Computed values

Within HISS, the (001) surface of Mg4Co in C2/c (15.6 Å film) is found to have a density of electronic states g(E) within roughly 0.2 eV on either side of the Fermi level of 0.342 states/eV per atom, a degree of spin polarisation around E<sub>F</sub> of 6.56 % and a largest on-site spin moment of 1.881 Bohr magnetons. The (100) surface of TaIrZn<sub>2</sub> in I-4m2, tetragonal (10.4 Å thick) was studied in GGA-PBEsol, where its surface energy equals 2.17 J/m^2. Within MACE-MPA-0 (machine-learned potential), LaZnSi in F222 is found to have an elastic stiffness constant C<sub>44</sub> of 54.61 GPa, a Poisson's ratio (Hill) of 0.206, a polycrystalline longitudinal elastic wave velocity v<sub>l</sub> of 4.892 km/s, a polycrystalline transverse sound velocity of 2.976 km/s and a Debye temperature derived from elastic moduli of 347.1 K. Silicon-site aluminum (site 4 of 9) in Ge<sub>5</sub>Si<sub>9</sub>C<sub>2</sub> in Pm, monoclinic (sublattice concentration 1/18) was studied in HSE (remark: doubtful: it includes the strain energy of another functional's geometry), where its substitution energy E<sub>sub</sub> equals 0.85 eV. NbIr<sub>4</sub>Al<sub>5</sub> in P4/mmm, tetragonal was studied in GGA-PBEsol, where its formation enthalpy equals -0.81 eV per atom. Arsenic-site germanium in In<sub>4</sub>P<sub>3</sub>As in I2<sub>1</sub>2<sub>1</sub>2<sub>1</sub>, orthorhombic (sublattice concentration 1/4) was studied in r²SCAN, where its a equals 5.934 Å, its lattice parameter b equals 5.938 Å, its lattice parameter c equals 24.02 Å, its avg. dopant–NN distance (4 neighbors) equals 2.612 Å and its relative variation of the volume per atom equals 0.124 %. Within MACE-MPA-0 (machine-learned potential), Ba<sub>4</sub>ZrTaRu<sub>2</sub>O<sub>12</sub> in R-3m, rhombohedral is found to have a bulk modulus K of 116 GPa. Within GGA-PBEsol, Ba<sub>7</sub>SrPd<sub>2</sub>Au<sub>6</sub> in Fmm2, orthorhombic is found to have a formation enthalpy of -0.65 eV per atom. A neutral potassium vacancy defect in KInTe<sub>2</sub> in I4/mcm, tetragonal (32-atom host supercell) was studied in mBEEF, where its largest on-site spin moment equals 0.037 Bohr magnetons. The (010) surface of titanium aluminide in Pmma, orthorhombic (13.5 Å thick) was studied in r2SCAN+D3(BJ)-ATM, where its electron work function equals 4.02 eV. Within HSE, the (010) surface of MoNiP in Pnma, orthorhombic (10.9 Å thick) is found to have a density of electronic states g(E) within roughly 0.2 eV on either side of the Fermi level of 0.329 states/eV per atom. Sulfur-site phosphorus in palladium(II) sulfide in P-3m1, trigonal (1-in-18 doping, with +2% equibiaxial strain parallel to (0001)) was studied in GGA-PBEsol, where its density of electronic states g(E) within roughly 0.4 eV on either side of the Fermi level equals 0.555 states/eV per atom. Within GGA-PBEsol, tungsten-site tin in WRh<sub>3</sub> in P6<sub>3</sub>/mmc, hexagonal (16.7% Sn-doped) is found to have a density of electronic states g(E) within roughly 0.4 eV on either side of the Fermi level of 0.692 states/eV per atom. Within HISS, a (110)-oriented film of BeSnSb<sub>2</sub> (around 11 Å in thickness, indices relative to the ordered structure's axes, outermost Sb exchanged for P) is found to have a VBM depth below vacuum of 5.24 eV. Within r²SCAN, neutral antisite aluminum on the gallium sublattice in GaAlN<sub>2</sub> in P4/nmm, tetragonal (32-atom host supercell) is found to have an average displacement of first-nearest-neighbor atoms away from the defect site of -0.033 Å and a maximum host-atom displacement Δr<sub>max</sub> of 0.039 Å. The (100) surface of Na<sub>2</sub>SrCoO<sub>4</sub> in I-4, tetragonal (8.5 Å thick) was studied in r²SCAN, where its VBM depth below vacuum equals 5.18 eV. Within HSE, Li<sub>2</sub>HfTeO<sub>6</sub> in R3, rhombohedral is found to have a theoretical largest energy gap near the Fermi level of 5.223 eV and a theoretical energy separation between the highest filled and lowest empty states of 5.223 eV. When Li2HfTeO6 (R3) is measured, the band gap is 3.98 eV (powder). The (100) surface of ScRhAu<sub>2</sub> in I-4m2, tetragonal (6.1 Å thick) was studied in GGA-PBEsol, where its theoretical band gap equals 0.00 eV. Within rVV10, a sheet of InGeTe3 in P-31m (1 layer) (remark: doubtful) is found to have a harmonic mean of the directional hole effective masses of 0.229 m_e. Selenium-site phosphorus (site 2 of 2) in Zn<sub>8</sub>S<sub>3</sub>Se<sub>2</sub>Te<sub>3</sub> in Pm, monoclinic (sublattice concentration 1/4) was studied in r²SCAN, where its a equals 7.038 Å, its lattice parameter b equals 3.997 Å, its lattice parameter c equals 13.46 Å, its avg. dopant–NN distance (4 neighbors) equals 2.311 Å and its relative variation of the volume per atom equals -1.030 %. Within r2SCAN+SOC, the (100) surface of Cs<sub>2</sub>SnCl<sub>4</sub>Br<sub>2</sub> in I4/mmm, tetragonal (11.3 Å thick) (remark: doubtful: it includes the strain energy of another functional's geometry) is found to have a surface energy of 0.11 J/m^2. Within r²SCAN, the (001) surface of NiZnAs in P4/nmm, tetragonal (22.1 Å thick) is found to have an electron work function of 4.52 eV. Within HSE, the (010) surface of ZrTiNbN3 in C2/c (9.3 Å film) (remark: doubtful: it includes the strain energy of another functional's geometry) is found to have a surface energy of 2.49 J/m^2. Mo5Pt4 in I4/mmm was studied in GGA-PBEsol, where its density of electronic states g(E) within roughly 0.2 eV on either side of the Fermi level equals 0.790 states/eV per atom, its Hill-averaged shear modulus G<sub>H</sub> equals 122.9 GPa, its polycrystalline Young's modulus (Hill) equals 322.8 GPa, its elastic stiffness constant C<sub>11</sub> equals 472.6 GPa, its elastic stiffness constant C<sub>12</sub> equals 136.4 GPa and its elastic stiffness constant C<sub>13</sub> equals 244.9 GPa.